DFT results

Crystal & Symmetry & System & Functional & Remark & Result & experiment \\
\hline
PdPt3 & Pm-3m & +2.4% shear strain between [110] and [001] & r2SCAN & - & density of states within about 0.2 eV of the Fermi level 1.718 states/eV per atom; energy relative to the unstrained cell 1.973 meV/atom; shear stress 1.746 GPa & - \\
Cd$_{6}$SnSeTe$_{6}$ & Cm & - & PET-OMAD-S (machine-learned potential) & doubtful & volume 26.7 Å³/atom & - \\
SnCdLi$_{2}$Si$_{2}$ & R3m & lattice parameters set to Li$_{2}$CdSnGe$_{2}$ values & PBE & - & calculated band gap 0.00 eV & - \\
Ru$_{2}$Co & Fm-3m & - & PBEsol & - & net moment 0.52 μB/atom & - \\
rutile-type rhodium dioxide & - & +1.5% uniaxial deformation along [110] & PET-OMat-S (machine-learned potential) & - & volume 10.7 Å³/atom & - \\
Pt$_{2}$TaSi$_{3}$ & Pmc2$_{1}$ & - & PBEsol & - & density of states within about 0.4 eV of the Fermi level 0.288 states/eV per atom & - \\
Hf$_{3}$CN$_{2}$ & P2/m & - & r2SCAN & - & density of states within about 0.4 eV of the Fermi level 0.241 states/eV per atom & - \\
MoTi$_{3}$N$_{2}$ & Imm2 & - & PBEsol & - & density of states within about 0.2 eV of the Fermi level 0.700 states/eV per atom & - \\
dicalcium ruthenate & I4/mmm & - & PBE & - & volume 12.8 Å³/atom & Ca2RuO4 (Pbca): volume = 12.69 Å³/atom (diffraction) \\
ordered HgS$_{0.5}$Te$_{0.5}$ & P3m1 & under biaxial strain of +2% in the (0001) plane & PBEsol & - & volume 30.6 Å³/atom & - \\
Mo$_{3}$W$_{4}$N$_{7}$ & P-6m2 & P-6m2 site ordering, fraction of unlike pairs = 14% & PBEsol & - & volume 10.0 Å³/atom & - \\
WCaBa$_{2}$S$_{6}$ & I4/m & under biaxial strain of -3% in the (001) plane & LDA & doubtful: the gap is so narrow that the bands may be crossed or inverted & calculated band gap 0.07 eV & - \\
lead(II) oxide & - & freestanding sheet, uniaxial strain ε$_{yy}$ = -1.5%, y in-plane and ⊥ shortest lattice vector & PBEsol & - & ionization energy 4.70 eV & - \\
sodium iron arsenide & P4/nmm & under biaxial strain of -1% in the (001) plane & PBE & - & strain normal to the (001) plane 0.959 % & - \\
NaSbN$_{2}$ & R-3m & - & PBEsol & - & lowest optical phonon at the zone centre (negative if imaginary) 137.5 cm⁻¹; mean electronic relative permittivity 5.957; long-wavelength refractive index (mean over directions) 2.441 & - \\
potassium antimonide & P6$_{3}$/mmc & at a pressure of 3 GPa & GW (G₀W₀@PBEsol) & - & calculated band gap 1.12 eV & K3Sb (hexagonal, Na3As type, P63/mmc): band gap = 1.1 eV (n-type) \\